Calculated properties

[PBEsol] Mo2N (I41/amd, #141), +2% biaxial strain in the (001) plane: volume = 12.0 A^3/atom; vs experiment: unstrained Mo2N (I41/amd): volume 11.76 Å³/atom (diffraction)
[rVV10] Si2SeCTe5 (P3m1, #156): density ρ = 5.534 g cm⁻³, average nearest-neighbor distance ⟨dNN⟩ = 2.756 Å, unit-cell parameter a = 4.005 Å, cell parameter along the c axis = 16.96 Å, d_avg (Si site to first-shell neighbours) = 2.926 Å
[PBEsol] CaBaHf2O6 (Amm2, #38), on the lattice of CaPbHf2O6 (remark: doubtful): hole effective mass mh* harmonically averaged over directions = 1.443 mₑ
[LAK] Nb3Ti2N5 (I4/mmm, #139): ΔEf = -1.37 eV per atom
[PBEsol] PtPd3Ge4 (Pm, #6), on the lattice of PtNi3Ge4: average nearest-neighbor distance ⟨dNN⟩ = 2.414 Å, mean distance between the palladium site and the 10 closest atoms = 2.599 Å
[PBEsol] Ge3N4 (I-43d, #220): volume = 11.3 A^3/atom
[PBE0] ordered AlP0.5As0.5 (Cm, #8), at 6 GPa: calculated Eg^dir = 3.037 eV
[PET-OMat-S (machine-learned potential)] MoS2, two-dimensional crystal, +2.4% biaxial strain in its plane: E_strain = 15.87 meV atom⁻¹, avg. in-plane σ2D (tension > 0) = 3.479 N/m
[PBE] VNCl (Cmmm, #65), at 4 GPa: calculated band gap Eg = 0.00 eV
[PET-OMat-S (machine-learned potential)] BiSbO2Te2 (Cmmm), at 1.5 GPa: volume = 23.7 A^3/atom
[r2SCAN+D3(BJ)] CuAu-ordered GaAs0.5Sb0.5 (P-4m2, #115): θD from elastic constants = 303.4 K
[PET-OMAD-S+D3(BJ) (machine-learned potential)] Cd2ZnSe3 (Imm2): polycrystalline shear modulus in the Voigt-Reuss-Hill approximation = 17.75 GPa, modulus of elasticity (Hill average) = 48.41 GPa, VRH Poisson's ratio = 0.363, polycrystalline P-wave velocity = 3.785 km s⁻¹, shear sound speed (polycrystalline) = 1.753 km s⁻¹, θD from elastic constants = 200.3 K
[MS2] VZr2TaSi4 (Pmm2, #25): calculated band gap Eg = 0.00 eV
[PET-OMat-S (machine-learned potential)] V2Se5 (I4/mmm), at 3 GPa: volume = 32.7 A^3/atom
[PBEsol] SnZn3Ti4O12 (Im-3, #204): calculated band gap Eg = 1.28 eV
[r²SCAN] C15 ScAl2 (Fd-3m, #227), +4.5% biaxial strain in the (001) plane, other dimensions held (remark: without LO-TO splitting): top zone-centre optical mode = 411 cm^-1